Computed values

r²SCAN gives CdIn4As4S (R3m, No. 160) ((10-10)-plane biaxial strain: +0.5%) a strain-induced change in total energy of 0.414 meV/atom and an average in-plane stress (σxx + σyy)/2 (tensile > 0) of 0.495 GPa.
PBEsol predicts that ZrVN2 (P4/mmm, No. 123) has a formation energy per atom of -1.44 eV per atom.
r²SCAN+rVV10 gives YGa2AlN4 (Pm, No. 6) a mh* (harmonic average over directions) of 2.774 m0.
PBEsol gives TiZn2 (Fd-3m, No. 227) (input symmetry: R32, No. 155) a formation energy per atom of -0.21 eV per atom.
SevenNet-l3i5 (machine-learned potential) gives KCuI3 (P6_3/mmc, No. 194) an atomic volume of 36.0 Å3/atom.
PBEsol predicts that Bi2RuVO6 (P4/mmm, No. 123) (external pressure of 8 GPa) has a DOS within ~0.2 eV of EF of 0.611 states/eV per atom, a spin polarization near EF of 52.15 % and a maximum local spin moment of 0.951 μ_B.
CHGNet 0.3.0 (machine-learned potential) predicts that GaAs (R-3m, No. 166) has an elastic modulus C44 of 2.14 GPa, an isotropic Poisson ratio (VRH) of 0.427, a Vickers hardness (empirical model) of 1.107 GPa, a longitudinal sound speed in the polycrystalline material of 3.431 km/s, a speed of sound (shear waves, polycrystal) of 1.228 km/s and a Debye temperature derived from elastic moduli of 142.6 K. Experimentally, GaAs (F-43m) has a Poisson's ratio of 0.24, a microindentation hardness of 721 kgf/mm², a transverse speed of sound of 3.35 km/s (single crystal, 300 K, piezoelectrically active shear mode) and a Debye temperature of 347 K (calorimetric, heat capacity from 1 to 30 K). Experimentally, GaAs (cubic, F-43m) has a longitudinal speed of sound of 5.2 km/s.
optB88-vdW predicts that HfS2 (P-3m1) (on the lattice of HfSe2) has an elastic modulus C33 of 4.43 GPa and an elastic modulus C44 of 4.00 GPa.
SevenNet-l3i5 (machine-learned potential) predicts that CaNi2Si2 (I4/mmm, No. 139) (remark: without LO-TO splitting) has a highest optical phonon frequency at Γ of 343 cm-1.
GW (G₀W₀@PBE) predicts that hexagonal BN (-2% uniaxial deformation along [11-20]) has a calculated VBM–CBM gap of 5.18 eV. Experiment gives unstrained BN (hexagonal, P63/mmc) a band gap of 6.0 eV.
HSE06@PBE predicts that Na2Sn2O3 (R-3m, No. 166) has a calculated VBM–CBM gap of 2.17 eV.
PBEsol predicts that HfZr2Ti2N5 (R3m, No. 160) ((0001)-plane biaxial strain: +1.5%) has an a of 3.166 Å, a c-axis length of 37.74 Å, a mass per unit volume of 8.008 g cm⁻³, a mean distance to the closest neighbouring atom of 2.205 Å, a smallest first-neighbour distance of nitrogen of 2.148 Å and a longest N bond length in the first coordination shell of 2.292 Å.
HSE06@PBE predicts that a two-dimensional structure of Bi3Sb3SeS2Te6 (strained +0.8% along both in-plane axes) has a calculated VBM–CBM gap of 1.27 eV.
SevenNet-l3i5 (machine-learned potential) gives Ag2Cu3Se4 (P-43m, No. 215) ((001)-plane biaxial strain: +0.8%) a strain-induced change in total energy of 0.183 meV/atom and an average in-plane stress (σxx + σyy)/2 (tensile > 0) of 0.169 GPa.
Tersoff (force field) gives GeSi2 (Cm, No. 8) ((001)-plane biaxial strain: +1.5%) a strain-induced change in total energy of 4.473 meV/atom and an average in-plane stress (σxx + σyy)/2 (tensile > 0) of 2.260 GPa.
LAK gives RuCoPtSi6 (Imm2, No. 44) a DOS within ~0.2 eV of EF of 0.179 states/eV per atom.